Task: estimate the DFT-HSE06 result for intermetallic Cu₅In (C2/m).
Answer: volume 14 Å³ per atom

Q: What does DFT-r2SCAN give for rhenium(VI) oxide (ReO₃) (P6₃22)?
A: The density of states within about 0.4 eV of the Fermi level is 0.259 states/eV per atom and the energy relative to the Pm-3m structure is 72.03 meV/atom.

Q: What does MACE-MPA-0+D3(BJ) (machine-learned potential) give for SrGeP₂O₈ (C2/m) (+1% uniaxial deformation along [010], cell otherwise fixed)?
A: The energy relative to the unstrained cell is 0.969 meV/atom and the uniaxial stress, positive in tension is 2.473 GPa.

Q: What does WC give for beta-beryllium monoxide?
A: The calculated smallest direct gap is 7.269 eV.
Experiment gives BeO (P63mc) a band gap of 10.6 eV.

Task: estimate the DFT-PBEsol result for Al₃NP₂ (Imm2).
Answer: lowest optical phonon at the zone centre (negative if imaginary) 137.2 cm⁻¹

Task: estimate the DFT-HSE06 result for AlB₂N₃ (Cmc2₁) ((001)-plane biaxial strain: +3%, cell clamped out of plane).
Answer: calculated smallest direct gap 5.635 eV

Task: estimate the WC result for Rb₄CdP₂ (rubidium cadmium phosphide) (R-3m).
Answer: calculated smallest direct gap 0.799 eV

Task: estimate the BEEF-vdW result for niobium(II) oxide (NbO) (Pm-3m) (at 10 gigapascals).
Answer: volume 12 Å³ per atom
As measured, NbO (Pm-3m) at ambient pressure has a volume of 12.44 Å³/atom (diffraction).